Calculated properties

Task: estimate the rev-vdW-DF2 result for a freestanding sheet of WNbTe4 in Cm (4 ML).
Answer: WF 5.07 eV

Task: estimate the GGA-PBEsol result for SnPbSTe in R3m (remark: doubtful: the gap is so narrow that the bands may be crossed or inverted).
Answer: calculated band-gap energy 0.14 eV

Task: estimate the r²SCAN result for Rb substituting for K in KMgH3 in Pm-3m (1 in 8) (remark: doubtful).
Answer: substitution energy E_sub 0.18 eV

Q: What does PW91 give for CuPt-ordered In2PAs (remark: doubtful: the gap is so narrow that the bands may be crossed or inverted)?
A: The calculated band-gap energy is 0.02 eV.

Q: What does GGA-PBEsol give for a (1 1 1)-oriented surface of vacancy-ordered double perovskite Cs2TeCl6 (t_film = 18.7 Å)?
A: The ionization potential is 6.15 eV.

Task: estimate the SevenNet-l3i5 (machine-learned potential) result for a neutral In vacancy (site 1 of 2) in ZnIn2Te4 in I-4 (35-atom cell, from the pure elements).
Answer: energy of formation 1.92 eV

Task: estimate the r²SCAN result for a neutral W vacancy (site 2 of 2) in W2MoCrN4 in Cm (24-atom cell).
Answer: electronic DOS in a window of about ±0.4 eV centered on the Fermi energy 0.307 states/eV per atom, electron spin polarization in an energy window around EF 31.12 % and maximum spin magnetic moment on a single atom 2.151 Bohr magnetons

Task: estimate the r²SCAN result for a (1 1 0)-oriented surface of Sn4Pb2Se3Te3 in P2/m (t_film = 7.6 Å) (remark: doubtful: it includes the strain energy of another functional's geometry).
Answer: surface energy per unit area 0.27 J/m²

Q: What does PBE+D2 give for a freestanding sheet of InTe in P63/mmc (1-layer)?
A: The calculated band-gap energy is 1.60 eV.
Measurements on InTe (P63/mmc) find a band gap of 1.8 eV (film, 2 layers, scanning tunnelling spectroscopy).

Q: What does PET-OMat-S (machine-learned potential) give for a neutral Ge vacancy defect (VGe) in GeSi2C2Sn in P3m1 (relative to the pure elements, supercell of 24 atoms)?
A: The energy of formation is 0.87 eV.

Q: What does WC give for RbO3I in R3m?
A: The average volume per atom is 17.3 Å³ per atom.
Experimentally, RbO3I (Pm-3m) has a volume of 18.47 Å³/atom (diffraction).

Task: estimate the GGA-PBE result for CsCl-type AuMg.
Answer: electronic DOS in a window of about ±0.2 eV centered on the Fermi energy 0.282 states/eV per atom and ⟨vF⟩ 13.44 10⁵ m/s